Simulation summary

Within PBEsol, Rb2Li2ThO4 (space group #12) (+1.5% biaxial strain parallel to (010)) (remark: without LO-TO splitting) is found to have a maximum zone-center phonon frequency (no LO-TO splitting) of 553 cm-1.
Ti2AlAg (space group P4/mmm) was studied in AM05 (remark: without LO-TO splitting), where its maximum zone-center phonon frequency (no LO-TO splitting) equals 323 cm-1.
BaAg2SiSe4 (space group #121) (+0.5% biaxial strain parallel to (001)) was studied in PBEsol (remark: without LO-TO splitting), where its maximum zone-center phonon frequency (no LO-TO splitting) equals 402 cm-1.
In experiments on unstrained CuC2N3 (Cmcm), the highest zone-centre phonon is 2294 cm⁻¹ (powder, Raman and infrared spectroscopy). CuC2N3 (space group #63) (-1% biaxial strain parallel to (010)) was studied in r²SCAN+D3(BJ) (remark: doubtful: it relaxed to a cell whose proportions differ from the given one's by over 8%; without LO-TO splitting), where its maximum zone-center phonon frequency (no LO-TO splitting) equals 2403 cm-1.
InGa2AlO6 (space group #148) was studied in PBEsol (remark: without LO-TO splitting), where its maximum zone-center phonon frequency (no LO-TO splitting) equals 676 cm-1.
Within HSE06, V3ZnC2 (space group #194) (remark: without LO-TO splitting) is found to have a maximum zone-center phonon frequency (no LO-TO splitting) of 718 cm-1.
Within PBEsol, Be2SSe (space group #122) (uniaxial strain ε = +1.6% along [100]) (remark: without LO-TO splitting) is found to have a maximum zone-center phonon frequency (no LO-TO splitting) of 630 cm-1.
Within r2SCAN, CdSiN2 (space group I-42d) (remark: without LO-TO splitting) is found to have a maximum zone-center phonon frequency (no LO-TO splitting) of 921 cm-1.
BaNi2Si2O7 (space group #139) was studied in HSE06 (remark: not the ground state; without LO-TO splitting), where its maximum zone-center phonon frequency (no LO-TO splitting) equals 831 cm-1.
NiCrF6 (space group R-3) was studied in MACE-MPA-0 (machine-learned potential) (remark: without LO-TO splitting), where its maximum zone-center phonon frequency (no LO-TO splitting) equals 572 cm-1.
Within HISS, Zr3Mg (space group #47) (remark: without LO-TO splitting) is found to have a maximum zone-center phonon frequency (no LO-TO splitting) of 241 cm-1.
Within r2SCAN, In3GaPSb3 (space group R3m) (at 2 GPa) (remark: without LO-TO splitting) is found to have a maximum zone-center phonon frequency (no LO-TO splitting) of 314 cm-1.